{"formula": "Bi2Se2S", "sg": "Pnma, orthorhombic", "xc": "r2SCAN+rVV10", "volume per atom [Å³/atom]": 28}
{"formula": "BaZr(BO3)2", "sg": "R-3c, rhombohedral", "xc": "HSE06", "volume per atom [Å³/atom]": 13, "lab value": "BaZr(BO3)2 (R3c): volume 13.07 Å³/atom (diffraction)"}
{"formula": "ordered Cs0.5Li0.5MgBi", "sg": "P4/nmm, tetragonal", "xc": "HSEsol", "volume per atom [Å³/atom]": 31}
{"formula": "Fe4BeP", "sg": "I422, tetragonal", "xc": "r2SCAN", "volume per atom [Å³/atom]": 11}
{"formula": "LiNbO3-type LiTaO3", "xc": "PBE", "volume per atom [Å³/atom]": 11, "lab value": "volume 10.56 Å³/atom (diffraction)"}
{"formula": "ZrIrGa", "sg": "Pnma, orthorhombic", "xc": "PBE", "volume per atom [Å³/atom]": 18}
{"formula": "BiI3-type ErI3", "xc": "r2SCAN+rVV10", "volume per atom [Å³/atom]": 42}
{"formula": "LaY2Ni9", "sg": "R-3m, rhombohedral", "xc": "r2SCAN", "volume per atom [Å³/atom]": 14}